DFT results

formula  symmetry  system  experiment  functional  computed Eg [eV]
Rb₂Cu₂TiS₄  P4₂/mcm  based on the r2SCAN crystal structure  optical gap 2.19 eV (at an unstated temperature, from optical measurements)  PBE0  3.34
monoclinic thallium gallium diselenide  -  r2SCAN+rVV10 optimized structure  band gap 1.95 eV (monoclinic, indirect)  HSE06  1.81